Relaxed structures from a DFT study of Be on Y's site in YOF (R-3m)

They can include metastable forms and reference structures, such as a clean host or a free molecule. Learned potentials proposed many of the starting structures, and made any amorphous part.

A periodic cell (BeF22O22Y21, charge +2, net moment 1 μB), relaxed in HSE06 with forces of up to 0.20 eV/Å left:
66
Lattice="7.5924 -6.5752 0 -7.5924 -2.1917 6.2998 -1.8981 -7.6711 -6.2998" pbc="T T T"
F -0.503 -8.487 -5.06
Y 3.594 -13.078 -4.77
Y 1.863 -9.823 -4.54
O 0.071 -11.036 -4.076
O 3.687 -11.023 -3.923
O -2.347 -7.432 -2.638
O -1.915 -10.242 -2.384
O -3.435 -6.739 -2.432
O 0.05 -6.453 -2.444
O -0.021 -13.229 -2.317
O 5.672 -9.9 -2.259
O 1.856 -9.759 -2.229
Y -0.028 -11.048 -1.802
Y 5.726 -7.665 -1.811
Y 1.922 -7.59 -1.795
Y 0.033 -4.286 -1.789
Y -3.832 -10.957 -1.737
Y 3.749 -10.795 -1.702
Y -5.779 -7.797 -1.735
Be -1.052 -7.067 -1.531
F 2.112 -12.196 -0.99
F -0.302 -8.267 -0.837
F -3.989 -8.856 -0.662
F -7.588 -8.827 -0.69
F 3.896 -8.695 -0.661
F -1.672 -5.823 -0.742
F 1.873 -5.451 -0.737
F 0.041 -2.17 -0.719
F -1.828 -12.303 -0.531
F -5.981 -11.907 -0.532
F 0.151 -10.787 0.453
F 1.872 -7.681 0.611
F -5.745 -7.575 0.634
F -3.774 -4.427 0.564
F 3.807 -4.379 0.576
F -3.795 -11.091 0.673
F -0.049 -4.394 0.653
F -1.94 -7.708 0.943
F -1.652 -0.974 0.922
F -1.923 -14.585 0.994
Y -3.745 -8.781 1.663
Y -0.039 -8.751 1.665
Y 3.787 -8.775 1.721
Y -7.423 -8.608 1.664
Y -1.949 -5.539 1.739
Y 1.866 -5.522 1.711
Y -5.687 -5.417 1.674
Y -1.962 -12.102 1.75
Y -0.044 -2.436 1.772
O -5.657 -9.829 2.229
O 1.902 -9.84 2.233
O -7.594 -6.433 2.219
O -1.875 -9.971 2.268
O -3.867 -6.564 2.26
O -0.008 -6.552 2.282
O 3.797 -6.549 2.299
O -2.014 -3.353 2.251
O -0.024 -8.753 3.92
O -5.699 -5.445 3.926
O -3.849 -2.216 3.937
O -3.763 -8.76 3.96
O -1.961 -5.492 4.029
Y -3.849 -6.571 4.483
Y -0.038 -6.581 4.493
Y -5.742 -3.284 4.454
F -1.888 -7.706 5.585

A periodic cell (BeF22O22Y21, charge +1), relaxed in HSE06 with forces of up to 0.32 eV/Å left:
66
Lattice="7.5924 -6.5752 0 -7.5924 -2.1917 6.2998 -1.8981 -7.6711 -6.2998" pbc="T T T"
F -0.11 -8.725 -5.512
Y 3.665 -13.085 -4.74
Y -1.912 -9.918 -4.575
Y 1.882 -9.832 -4.531
O -2.011 -7.583 -4.166
O -0.017 -10.956 -3.981
O 1.909 -7.626 -4.015
O 3.757 -11.042 -3.918
O 1.962 -14.15 -3.849
O -2.729 -7.168 -2.931
O 1.909 -9.834 -2.297
O 5.701 -9.788 -2.323
O -1.695 -9.506 -2.337
Be -1.441 -7.933 -2.283
O -0.191 -6.942 -2.31
O -0.034 -13.126 -2.205
Y 5.69 -7.621 -1.767
Y -3.846 -10.875 -1.705
Y -0.014 -10.856 -1.727
Y 3.851 -10.769 -1.682
Y 1.857 -7.681 -1.721
Y -0.111 -4.458 -1.672
Y -5.849 -7.798 -1.641
F 2.469 -12.364 -1.115
F -1.966 -11.863 -0.806
F 1.758 -5.538 -0.772
F 3.773 -8.744 -0.687
F -0.057 -2.197 -0.654
F -5.756 -11.991 -0.63
F -7.624 -8.802 -0.642
F -4.017 -8.811 -0.629
F -2.003 -5.286 -0.637
F 0.269 -8.942 -0.45
F -1.918 -14.129 0.635
F 0.118 -11.338 0.561
F -5.818 -7.552 0.713
F 5.609 -7.647 0.678
F -0.004 -4.372 0.735
F 3.702 -4.393 0.654
F -3.795 -11.03 0.764
F -1.907 -7.616 0.844
F 2.003 -7.557 0.805
F -3.911 -4.308 0.765
Y -7.536 -8.742 1.748
Y -3.747 -8.738 1.715
Y -1.95 -5.481 1.745
Y -1.887 -12.067 1.753
Y 3.757 -8.75 1.787
Y -0.033 -8.663 1.761
Y 1.885 -5.455 1.838
Y -5.736 -5.477 1.852
O -1.847 -9.881 2.252
O 1.801 -9.853 2.326
O -3.852 -6.553 2.321
O -0.015 -6.499 2.344
O -7.634 -6.671 2.441
O -1.876 -3.231 2.363
O -3.792 -8.756 3.999
O -1.978 -5.426 4.03
O -3.891 -2.238 3.989
O -0.046 -8.695 4.051
O -5.766 -5.482 4.06
Y -3.855 -6.559 4.545
Y -0.067 -6.491 4.57
Y -5.788 -3.304 4.571
F -1.945 -7.617 5.609

A periodic cell (BeF22O22Y21, net moment 1 μB), relaxed in HSE06 with forces of up to 0.17 eV/Å left:
66
Lattice="7.5924 -6.5752 0 -7.5924 -2.1917 6.2998 -1.8981 -7.6711 -6.2998" pbc="T T T"
F 0.018 -8.812 -5.618
Y 3.852 -13.144 -4.654
Y -1.872 -9.885 -4.6
Y 1.921 -9.868 -4.574
O -1.88 -7.657 -4.096
O 0.001 -10.959 -3.973
O 3.81 -11.02 -3.992
O 1.918 -7.655 -4.02
O 2.022 -14.119 -3.866
Be -1.36 -7.976 -2.613
O 1.944 -9.866 -2.359
O -3.928 -6.625 -2.355
O -5.738 -9.865 -2.312
O 5.678 -9.856 -2.3
O -1.683 -9.506 -2.334
O -0.187 -6.932 -2.333
O 0.009 -13.144 -2.226
Y -3.782 -10.864 -1.72
Y 0.039 -10.881 -1.708
Y 3.8 -10.93 -1.723
Y 1.881 -7.708 -1.742
Y 5.684 -7.665 -1.745
Y -0.097 -4.494 -1.698
Y -5.747 -7.735 -1.619
F -1.912 -11.895 -0.823
F 1.765 -5.563 -0.783
F -5.667 -12.013 -0.706
F 1.96 -11.995 -0.658
F -7.602 -8.809 -0.658
F 3.769 -8.798 -0.693
F -0.047 -2.211 -0.674
F -3.982 -8.865 -0.579
F -1.979 -5.358 -0.648
F 0.379 -8.94 -0.463
F -1.871 -14.158 0.629
F 3.734 -4.394 0.642
F -3.758 -11.033 0.743
F 5.644 -7.668 0.681
F -5.761 -7.602 0.718
F 0.025 -4.39 0.716
F -0.038 -11.121 0.753
F 2.079 -7.549 0.826
F -3.791 -4.32 0.811
F -1.883 -7.656 0.89
Y -7.549 -8.78 1.706
Y -3.748 -8.748 1.736
Y -1.908 -5.497 1.741
Y -1.892 -12.066 1.777
Y 3.802 -8.763 1.78
Y -0.028 -8.732 1.757
Y -5.727 -5.475 1.798
Y 1.925 -5.455 1.824
O -1.886 -9.887 2.318
O 1.866 -9.859 2.314
O -3.837 -6.559 2.316
O 0.033 -6.54 2.327
O -7.611 -6.684 2.403
O -1.823 -3.23 2.365
O -3.79 -8.762 4.024
O -0.021 -8.742 4.037
O -5.748 -5.491 4.048
O -1.923 -5.458 4.008
Y -3.824 -6.562 4.546
Y -0.023 -6.53 4.547
Y -5.736 -3.31 4.553
F -1.899 -7.644 5.629

A periodic cell (BeF22O22Y21, charge -1), relaxed in HSE06 with forces of up to 0.18 eV/Å left:
66
Lattice="7.5924 -6.5752 0 -7.5924 -2.1917 6.2998 -1.8981 -7.6711 -6.2998" pbc="T T T"
F 0.019 -8.814 -5.616
Y -1.878 -9.882 -4.595
Y 3.775 -13.16 -4.482
Y 1.918 -9.868 -4.549
O -1.885 -7.668 -4.096
O -0.006 -10.96 -3.96
O 3.797 -10.976 -4.012
O 1.898 -7.654 -3.999
Be -1.42 -7.952 -2.592
O -5.713 -9.883 -2.305
O 1.933 -9.878 -2.336
O 5.686 -9.87 -2.289
O -1.726 -9.509 -2.327
O -0.213 -6.918 -2.313
O -3.912 -6.517 -2.315
O 0.017 -13.136 -2.235
Y 3.809 -11.027 -1.712
Y -3.781 -10.856 -1.71
Y 0.03 -10.889 -1.707
Y -5.636 -7.659 -1.707
Y 1.855 -7.735 -1.715
Y 5.666 -7.677 -1.709
Y -0.096 -4.498 -1.684
F -1.905 -11.901 -0.795
F 1.773 -5.561 -0.77
F -5.665 -12.031 -0.681
F -7.594 -8.801 -0.658
F 3.766 -8.798 -0.661
F -0.039 -2.223 -0.665
F 1.894 -11.977 -0.614
F -3.971 -8.871 -0.568
F -1.911 -5.297 -0.555
F 0.288 -8.963 -0.479
F -1.861 -14.157 0.658
F -3.765 -11.012 0.748
F 5.663 -7.693 0.703
F -5.744 -7.607 0.724
F 0.057 -4.391 0.748
F 3.72 -4.402 0.686
F -0.054 -11.106 0.802
F 1.952 -7.609 0.763
F -3.816 -4.364 0.817
F -1.895 -7.661 0.901
Y -7.567 -8.782 1.699
Y -3.77 -8.751 1.748
Y -1.91 -12.069 1.797
Y 3.777 -8.77 1.771
Y -0.042 -8.747 1.765
Y -5.728 -5.487 1.812
Y -1.91 -5.504 1.767
Y 1.905 -5.49 1.819
O -1.908 -9.882 2.346
O 1.854 -9.865 2.331
O 3.793 -6.591 2.325
O -7.601 -6.687 2.416
O -3.834 -6.568 2.353
O 0.017 -6.559 2.359
O -1.825 -3.254 2.366
O -3.81 -8.775 4.046
O -1.911 -5.462 4.039
O -0.027 -8.758 4.055
O -5.738 -5.49 4.067
Y -3.81 -6.574 4.584
Y -0.008 -6.553 4.59
Y -5.714 -3.294 4.57
F -1.909 -7.654 5.658

A periodic cell (BeF22O22Y21, charge +3), relaxed in DD-RSH-CAM with forces of up to 0.14 eV/Å left:
66
Lattice="7.5924 -6.5752 0 -7.5924 -2.1917 6.2998 -1.8981 -7.6711 -6.2998" pbc="T T T"
F -0.128 -8.775 -5.426
Y 3.671 -13.165 -4.743
Y -1.885 -10.04 -4.592
Y 1.912 -9.919 -4.538
Y 0.033 -6.619 -4.437
O -2.009 -7.729 -4.015
O 1.883 -7.695 -3.972
O 3.804 -11.157 -3.874
O 0.033 -10.997 -3.936
O 1.932 -14.163 -3.833
O -2.934 -7.868 -2.971
O 2.018 -9.887 -2.328
O 5.723 -9.844 -2.275
O -0.108 -13.227 -2.174
F -1.874 -10.484 -2.094
O -2.816 -6.84 -2.072
O -0.118 -6.685 -2.046
Y 5.657 -7.689 -1.762
Y -4.025 -10.988 -1.695
Y 0.255 -11.049 -1.712
Y 3.878 -10.897 -1.681
Y 1.887 -7.738 -1.656
Y 0.067 -4.393 -1.675
Y -5.875 -7.864 -1.614
Be -1.433 -6.858 -1.204
F 2.159 -12.258 -0.976
F 3.784 -8.828 -0.665
F 1.896 -5.486 -0.674
F -5.808 -12.013 -0.637
F -4.122 -9.001 -0.554
F -7.638 -8.894 -0.623
F -1.805 -5.344 -0.604
F 0.028 -2.285 -0.604
F 0.346 -9.127 -0.523
F -1.575 -7.556 0.203
F -0.124 -11.484 0.495
F -1.933 -14.124 0.593
F -3.644 -11.312 0.605
F -5.82 -7.658 0.748
F 5.643 -7.708 0.695
F -3.823 -4.431 0.729
F 3.795 -4.401 0.669
F 1.981 -7.616 0.779
F 0.039 -4.423 0.812
Y -3.832 -8.824 1.748
Y -0.028 -8.784 1.688
Y 3.752 -8.807 1.734
Y -5.695 -5.563 1.772
Y -1.897 -5.481 1.818
Y 1.876 -5.532 1.828
Y -1.88 -12.156 1.855
O 1.789 -9.957 2.227
O -1.919 -9.876 2.212
O -3.729 -6.667 2.27
O -0.05 -6.642 2.321
O -7.59 -6.703 2.444
O -1.915 -3.287 2.35
O -3.952 -2.27 3.938
O -3.822 -8.826 4.019
O -0.046 -8.85 4.003
O -5.658 -5.532 3.978
O -1.896 -5.481 4.11
Y -0.053 -6.728 4.546
Y -5.784 -3.372 4.526
Y -3.814 -6.648 4.557
F -1.927 -7.736 5.61

A periodic cell (BeF22O22Y21, charge +2, net moment 1 μB), relaxed in DD-RSH-CAM with forces of up to 0.22 eV/Å left:
66
Lattice="7.5924 -6.5752 0 -7.5924 -2.1917 6.2998 -1.8981 -7.6711 -6.2998" pbc="T T T"
F -0.514 -8.485 -4.997
Y 3.594 -13.077 -4.777
Y 1.852 -9.819 -4.541
O 0.078 -11.048 -4.079
O 3.675 -11.019 -3.929
O -2.352 -7.407 -2.582
O -1.917 -10.294 -2.382
O -3.419 -6.712 -2.438
O 0.059 -6.433 -2.446
O -0.026 -13.244 -2.327
O 5.669 -9.902 -2.258
O 1.848 -9.753 -2.228
Y -0.021 -11.077 -1.813
Y 5.727 -7.665 -1.823
Y 1.92 -7.589 -1.797
Y 0.036 -4.27 -1.793
Y -3.846 -10.96 -1.748
Y 3.736 -10.779 -1.713
Y -5.792 -7.808 -1.735
Be -1.028 -7.023 -1.524
F 2.107 -12.201 -1.038
F -0.306 -8.198 -0.821
F -7.597 -8.841 -0.682
F 3.902 -8.69 -0.66
F -1.623 -5.818 -0.719
F 1.876 -5.45 -0.741
F 0.038 -2.158 -0.722
F -4.03 -8.875 -0.65
F -1.813 -12.36 -0.505
F -5.986 -11.886 -0.53
F 0.175 -10.775 0.429
F -3.791 -4.438 0.547
F 1.882 -7.678 0.608
F -5.761 -7.554 0.621
F 3.815 -4.384 0.559
F -3.794 -11.102 0.664
F -0.032 -4.383 0.655
F -1.947 -7.709 0.965
F -1.637 -0.973 0.965
F -1.921 -14.604 1.053
Y -3.746 -8.781 1.658
Y 3.789 -8.776 1.718
Y -0.043 -8.746 1.65
Y -7.415 -8.603 1.664
Y -1.958 -5.547 1.731
Y 1.868 -5.529 1.7
Y -5.682 -5.417 1.681
Y -1.969 -12.112 1.753
Y -0.046 -2.448 1.785
O -5.65 -9.825 2.228
O 1.898 -9.836 2.226
O -7.59 -6.425 2.221
O -2.021 -3.367 2.236
O -1.878 -9.979 2.262
O -3.873 -6.569 2.262
O -0.013 -6.545 2.271
O 3.805 -6.545 2.299
O -0.026 -8.755 3.902
O -5.694 -5.44 3.928
O -3.855 -2.218 3.926
O -3.761 -8.764 3.956
O -1.969 -5.496 4.027
Y -5.743 -3.279 4.44
Y -3.854 -6.585 4.482
Y -0.042 -6.589 4.474
F -1.869 -7.716 5.589

A periodic cell (BeF22O22Y21, charge +1), relaxed in DD-RSH-CAM with forces of up to 0.17 eV/Å left:
66
Lattice="7.5924 -6.5752 0 -7.5924 -2.1917 6.2998 -1.8981 -7.6711 -6.2998" pbc="T T T"
F -0.099 -8.732 -5.507
Y 3.663 -13.087 -4.741
Y -1.904 -9.923 -4.578
Y 1.887 -9.832 -4.531
O -2.002 -7.58 -4.206
O -0.005 -10.965 -3.981
O 1.921 -7.625 -4.017
O 3.758 -11.041 -3.912
O 1.96 -14.153 -3.841
O -2.684 -7.183 -2.994
O -1.656 -9.487 -2.366
O 1.907 -9.833 -2.3
O 5.699 -9.782 -2.321
Be -1.421 -7.934 -2.339
O -0.18 -6.967 -2.333
O -0.034 -13.13 -2.2
Y 5.69 -7.618 -1.762
Y -3.878 -10.896 -1.699
Y -0.018 -10.849 -1.73
Y 3.848 -10.759 -1.682
Y 1.855 -7.687 -1.724
Y -0.108 -4.438 -1.666
Y -5.859 -7.803 -1.637
F 2.521 -12.396 -1.154
F -1.976 -11.836 -0.842
F 1.739 -5.548 -0.797
F 3.762 -8.747 -0.689
F -0.056 -2.188 -0.652
F -5.753 -11.992 -0.628
F -4.057 -8.859 -0.603
F -7.62 -8.805 -0.636
F -1.99 -5.239 -0.614
F 0.293 -8.958 -0.427
F 0.118 -11.372 0.544
F -1.927 -14.1 0.62
F 5.594 -7.647 0.675
F -5.83 -7.54 0.711
F 0.004 -4.36 0.738
F 3.701 -4.405 0.651
F -3.786 -11.05 0.777
F 2.004 -7.551 0.825
F -3.918 -4.303 0.774
F -1.914 -7.607 0.903
Y -7.524 -8.742 1.742
Y -3.744 -8.74 1.727
Y -1.886 -12.066 1.759
Y 3.75 -8.75 1.787
Y -0.034 -8.65 1.775
Y -1.958 -5.475 1.756
Y 1.885 -5.455 1.848
Y -5.747 -5.474 1.863
O -1.843 -9.882 2.256
O 1.787 -9.854 2.336
O -3.87 -6.55 2.328
O -0.017 -6.483 2.353
O -1.878 -3.229 2.377
O -7.637 -6.672 2.455
O -3.79 -8.758 3.999
O -1.992 -5.432 4.029
O -3.904 -2.243 3.982
O -0.049 -8.686 4.057
O -5.771 -5.475 4.069
Y -3.863 -6.565 4.546
Y -0.073 -6.483 4.575
Y -5.793 -3.3 4.575
F -1.95 -7.613 5.613

A periodic cell (BeF22O22Y21, charge -1), relaxed in DD-RSH-CAM with forces of up to 0.20 eV/Å left:
66
Lattice="7.5924 -6.5752 0 -7.5924 -2.1917 6.2998 -1.8981 -7.6711 -6.2998" pbc="T T T"
F 0.015 -8.812 -5.613
Y -1.876 -9.892 -4.594
Y 1.922 -9.868 -4.559
Y 3.767 -13.162 -4.484
O -1.883 -7.666 -4.099
O 0.01 -10.968 -3.966
O 3.802 -10.975 -4.016
O 1.911 -7.658 -4.008
Be -1.385 -7.97 -2.627
O -1.693 -9.508 -2.35
O -5.715 -9.885 -2.311
O 1.933 -9.873 -2.343
O 5.685 -9.868 -2.29
O -0.194 -6.946 -2.336
O -3.961 -6.492 -2.325
O 0.017 -13.142 -2.237
Y 3.801 -11.015 -1.713
Y -3.795 -10.869 -1.713
Y 0.036 -10.894 -1.715
Y -5.652 -7.66 -1.705
Y 1.859 -7.736 -1.721
Y 5.667 -7.674 -1.707
Y -0.091 -4.475 -1.682
F -1.906 -11.883 -0.824
F 1.754 -5.57 -0.794
F -5.668 -12.03 -0.68
F -7.593 -8.805 -0.656
F 3.765 -8.795 -0.662
F -0.04 -2.22 -0.661
F 1.891 -11.964 -0.608
F -4.005 -8.896 -0.557
F 0.314 -8.986 -0.464
F -1.907 -5.261 -0.547
F -1.853 -14.144 0.649
F -3.755 -11.021 0.748
F 5.664 -7.697 0.706
F -5.751 -7.596 0.728
F 0.063 -4.39 0.749
F 3.715 -4.407 0.681
F -0.058 -11.115 0.815
F 1.949 -7.608 0.768
F -3.816 -4.363 0.832
F -1.897 -7.658 0.961
Y -7.558 -8.776 1.699
Y -1.905 -12.069 1.798
Y -3.766 -8.753 1.756
Y 3.776 -8.772 1.765
Y -0.038 -8.747 1.777
Y -5.732 -5.482 1.814
Y -1.913 -5.502 1.778
Y 1.905 -5.492 1.819
O 1.853 -9.86 2.338
O 3.791 -6.6 2.324
O -1.907 -9.888 2.35
O -7.6 -6.689 2.429
O -3.845 -6.567 2.358
O 0.02 -6.553 2.363
O -1.824 -3.258 2.375
O -3.806 -8.773 4.044
O -1.919 -5.469 4.039
O -0.028 -8.756 4.058
O -5.737 -5.481 4.068
Y -3.816 -6.575 4.583
Y -0.011 -6.551 4.589
Y -5.717 -3.291 4.571
F -1.912 -7.652 5.656

A periodic cell (BeF22O22Y21, net moment 1 μB), relaxed in HSE06 with forces of up to 0.13 eV/Å left:
66
Lattice="7.5924 -6.5752 0 -7.5924 -2.1917 6.2998 -1.8981 -7.6711 -6.2998" pbc="T T T"
F 0.014 -8.811 -5.609
Y 3.833 -13.169 -4.641
Y -1.87 -9.894 -4.593
Y 1.919 -9.874 -4.559
O -1.895 -7.653 -4.089
O 3.788 -11.059 -3.957
O 0.01 -10.967 -3.97
O 1.921 -7.646 -4.028
O 1.994 -14.165 -3.898
Be -1.352 -7.976 -2.627
O 1.945 -9.85 -2.353
O -5.741 -9.871 -2.313
O 5.681 -9.844 -2.3
O -1.665 -9.491 -2.341
O -0.192 -6.943 -2.337
O -3.844 -6.568 -2.282
O 0.019 -13.151 -2.233
Y -3.799 -10.885 -1.72
Y 0.04 -10.879 -1.709
Y 3.816 -10.9 -1.68
Y -5.735 -7.731 -1.653
Y 1.871 -7.705 -1.744
Y 5.684 -7.654 -1.746
Y -0.086 -4.477 -1.695
F -1.915 -11.891 -0.848
F 1.764 -5.556 -0.797
F -5.669 -12.014 -0.703
F 1.952 -11.987 -0.679
F -7.595 -8.806 -0.663
F 3.773 -8.781 -0.683
F -0.04 -2.211 -0.679
F -3.971 -8.871 -0.592
F -1.946 -5.33 -0.619
F 0.359 -8.953 -0.463
F -1.873 -14.144 0.63
F 3.735 -4.404 0.641
F -0.047 -11.147 0.748
F 5.652 -7.683 0.681
F -5.762 -7.591 0.703
F 0.039 -4.381 0.723
F -3.756 -11.067 0.751
F 2.038 -7.562 0.798
F -3.799 -4.323 0.797
F -1.886 -7.648 0.864
Y -7.55 -8.776 1.701
Y -3.748 -8.743 1.734
Y -1.906 -5.499 1.746
Y -1.897 -12.073 1.788
Y 3.792 -8.751 1.78
Y -0.029 -8.725 1.751
Y -5.734 -5.475 1.795
Y 1.929 -5.468 1.819
O -1.887 -9.883 2.311
O 1.858 -9.857 2.309
O -3.841 -6.556 2.311
O 0.029 -6.537 2.329
O -7.612 -6.686 2.411
O -1.827 -3.239 2.37
O -3.788 -8.757 4.02
O -0.024 -8.737 4.037
O -5.747 -5.486 4.046
O -1.929 -5.467 4.014
Y -3.828 -6.563 4.546
Y -0.019 -6.53 4.551
Y -5.739 -3.305 4.552
F -1.894 -7.651 5.645

A periodic cell (BeF22O22Y21, net moment 1 μB), relaxed in DD-RSH-CAM with forces of up to 0.16 eV/Å left:
66
Lattice="7.5924 -6.5752 0 -7.5924 -2.1917 6.2998 -1.8981 -7.6711 -6.2998" pbc="T T T"
F 0.021 -8.815 -5.613
Y 3.829 -13.174 -4.644
Y -1.864 -9.899 -4.605
Y 1.926 -9.874 -4.566
O -1.889 -7.662 -4.104
O 3.794 -11.059 -3.956
O 0.019 -10.975 -3.976
O 1.922 -7.65 -4.03
O 1.985 -14.171 -3.898
Be -1.332 -7.989 -2.654
O 1.948 -9.851 -2.357
O -1.644 -9.502 -2.363
O -0.178 -6.95 -2.361
O -5.744 -9.872 -2.32
O 5.683 -9.836 -2.302
O -3.836 -6.556 -2.255
O 0.018 -13.15 -2.23
Y -3.805 -10.888 -1.715
Y 0.049 -10.879 -1.71
Y 3.821 -10.88 -1.675
Y -5.746 -7.737 -1.65
Y 1.871 -7.709 -1.748
Y 5.684 -7.651 -1.746
Y -0.09 -4.47 -1.695
F -1.918 -11.881 -0.853
F 1.749 -5.564 -0.815
F -5.672 -12.022 -0.704
F 1.963 -11.984 -0.681
F -7.588 -8.804 -0.666
F 3.77 -8.784 -0.695
F -0.04 -2.2 -0.673
F -4.01 -8.895 -0.579
F -1.946 -5.282 -0.611
F 0.379 -8.96 -0.457
F -1.879 -14.148 0.625
F 3.737 -4.408 0.639
F -0.046 -11.147 0.749
F 5.641 -7.676 0.681
F -5.772 -7.591 0.703
F 0.033 -4.378 0.722
F -3.756 -11.067 0.752
F 2.046 -7.565 0.805
F -3.795 -4.312 0.816
F -1.891 -7.645 0.939
Y -7.547 -8.777 1.689
Y -3.753 -8.748 1.736
Y -1.909 -5.492 1.748
Y -1.9 -12.073 1.783
Y 3.786 -8.757 1.775
Y -0.027 -8.728 1.755
Y -5.737 -5.473 1.788
Y 1.932 -5.476 1.819
O -1.886 -9.887 2.313
O 1.852 -9.86 2.318
O -3.852 -6.552 2.318
O 0.033 -6.534 2.336
O -7.618 -6.686 2.413
O -1.823 -3.232 2.381
O -3.789 -8.755 4.017
O -0.027 -8.737 4.036
O -5.75 -5.483 4.043
O -1.929 -5.468 4.008
Y -3.831 -6.564 4.547
Y -0.018 -6.531 4.553
Y -5.74 -3.306 4.555
F -1.898 -7.647 5.648

A periodic cell (BeF22O22Y21, charge +2, atomic moments summing to 0.9 μB), relaxed in r2SCAN:
66
Lattice="7.5924 -6.5752 0 -7.5924 -2.1917 6.2998 -1.8981 -7.6711 -6.2998" pbc="T T T"
F -0.239 -8.631 -5.449
Y 3.607 -13.026 -4.682
Y 1.872 -9.817 -4.574
O 3.775 -10.879 -4.109
O -0.065 -10.968 -3.99
O -1.874 -8.256 -2.693
O -3.8 -6.553 -2.474
O 0.1 -6.54 -2.468
O -1.924 -9.597 -2.418
O 0.031 -13.13 -2.272
O 1.944 -9.885 -2.315
O 5.714 -9.95 -2.286
O -5.652 -9.847 -2.269
Y 3.826 -10.936 -1.775
Y -5.716 -7.667 -1.775
Y 5.706 -7.682 -1.761
Y 0.024 -4.454 -1.828
Y -3.894 -11.028 -1.71
Y 0.128 -10.957 -1.684
Y 1.847 -7.673 -1.737
Be -2.732 -7.241 -1.556
F -3.566 -8.374 -0.762
F -2.092 -5.982 -0.8
F 1.969 -12.054 -0.708
F -1.892 -12.019 -0.743
F 0.092 -8.865 -0.685
F -7.574 -8.75 -0.729
F 1.868 -5.489 -0.683
F 0 -2.215 -0.715
F -5.788 -11.983 -0.634
F 3.913 -8.725 -0.629
F -3.759 -10.829 0.561
F -5.625 -7.707 0.627
F -0.136 -4.463 0.569
F -3.673 -4.379 0.634
F 0.032 -10.975 0.667
F 1.899 -7.676 0.678
F 3.726 -4.347 0.669
F -1.893 -14.615 0.907
F -1.642 -0.941 0.878
F -1.835 -7.721 0.965
Y -0.005 -2.399 1.546
Y -1.869 -12.05 1.711
Y -3.721 -8.769 1.741
Y 0.015 -8.772 1.68
Y 3.822 -8.765 1.727
Y -7.393 -8.69 1.671
Y -1.922 -5.564 1.743
Y 1.866 -5.517 1.73
Y -5.66 -5.445 1.711
O -5.62 -9.891 2.243
O 3.754 -6.58 2.249
O -7.553 -6.537 2.195
O -1.868 -9.954 2.326
O 1.962 -9.851 2.282
O -3.831 -6.568 2.292
O 0.025 -6.548 2.343
O -1.838 -3.302 2.335
O -3.785 -8.778 3.997
O 0 -8.766 3.988
O -5.714 -5.47 3.989
O -1.95 -5.484 4.034
Y -3.85 -6.608 4.54
Y 0.006 -6.591 4.549
Y -5.719 -3.274 4.527
F -1.926 -7.654 5.596
